Computed values

Task: estimate the PET-OMat-S+D3(BJ) (machine-learned potential) result for triclinic Ga4Sb3Bi [P1] (Cm configuration, 42% heteroatomic pairs).
Answer: V/N 29.6 Å³/atom

Task: estimate the LDA result for rhombohedral Fe2Pt3 [R-3m] ((0001) biaxial strain, ε = -1%).
Answer: perpendicular strain ε⊥ along the (0001) normal 2.365 %

Task: estimate the LDA result for CrMoN2 [R-3m] (remark: not the ground state).
Answer: magnetic moment per atom 0.63 μB/atom

In the lab, KLaTiO4 (P4/nmm) shows a = 3.842, c = 13.47 Å (298 K, X-ray powder diffraction).
Task: estimate the r2SCAN result for KLaTiO4 [P4/nmm].
Answer: length of lattice vector a 3.839 angstrom, length of lattice vector c 13.49 angstrom, mass density 4.841 g/cm3 and ⟨dNN⟩ 2.121 angstrom